[SCAN] B20 MnSi: density of states within about 0.2 eV of the Fermi level = 0.299 states/eV per atom, spin polarisation near the Fermi level = -33.21 %, largest spin moment on one atom = 2.253 μB; vs lab value: ordered moment 0.4 μB (cubic B20, for Mn, helimagnetic ordered state)
[PBE] HfTi2N3 (I4/mmm, No. 139) (remark: doubtful: it includes the strain energy of another functional's geometry): formation energy = -1.91 eV per atom
[PBE] HfZr2SnO8 (Amm2): longest distance from Sn to its first shell of neighbours = 2.087 Å
[PBE] NiCu2Al3 (P4/mmm, No. 123): density of states within about 0.2 eV of the Fermi level = 0.214 states/eV per atom
[MACE-MPA-0 (machine-learned potential)] Pt4SiGe3 (Pm), +0.5% biaxial strain in the (010) plane: volume = 16.4 Å³ per atom
[GLLB-SC] GaBP2 (P3m1, No. 156), -1.6% biaxial strain in the (0001) plane: electron effective mass = 0.31 electron masses
[PBE+D4] WZ InP: elastic constant C13 = 35.51 GPa, elastic constant C33 = 127.8 GPa, elastic constant C44 = 25.43 GPa, Poisson's ratio (Hill average) = 0.295, Vickers hardness (empirical estimate) = 4.650 GPa, longitudinal speed of sound in a polycrystal = 4.751 km/s; vs lab value: InP (F-43m): Poisson's ratio 0.292 (isotropic average of measured elastic constants), longitudinal speed of sound 5.16 km/s; InP (cubic, F-43m): Knoop hardness 535 kgf/mm² (298 K)
[PBE] LiBaB3S6 (Cc, No. 9): calculated band gap = 2.80 eV
[HSE06@PBE] perovskite KTaO3, +1.5% uniaxial strain along [110]: calculated smallest direct gap = 4.469 eV; vs lab value: unstrained KTaO3 (Pm-3m): smallest direct gap 4.15 eV (295 K, spectroscopic ellipsometry)
[LDA] Ba3Al3SiGe2 (R32, No. 155), +4.5% biaxial strain in the (0001) plane: density of states within about 0.2 eV of the Fermi level = 0.633 states/eV per atom
[PBE] ordered Pt3Sb0.5P0.5 (I4mm, No. 107): density = 16.56 g/cm³, mean distance to the nearest neighbour = 2.638 Å, lattice constant a = 3.956 Å, lattice constant c = 16.96 Å, mean distance from the P site to its 12 nearest neighbours = 2.908 Å
[GFN1-xTB (tight binding)] YGa5Al2O12 (R3): bulk modulus = 127 GPa
[r2SCAN+D3(BJ)] SiO2 (I-4): calculated smallest direct gap = 6.319 eV; vs lab value: SiO2 (P42/mnm): optical gap 8.75 eV (single crystal, 290 K, optical absorption threshold)
[PBE] NaLaTi2O6 (Amm2), +3.6% shear strain between [010] and [001]: mean distance to the nearest neighbour = 2.038 Å, shortest distance from Ti to its first shell of neighbours = 1.854 Å, longest distance from Ti to its first shell of neighbours = 2.143 Å
[PET-OMat-S (machine-learned potential)] ordered InSe0.125S0.125Te0.75 (Cmm2, No. 35) (remark: without LO-TO splitting): highest zone-center phonon = 280 cm⁻¹
[PBE] ordered MoS1.5Se0.5, two-dimensional structure (remark: doubtful): hole mass (harmonic mean over directions) = 0.604 m_e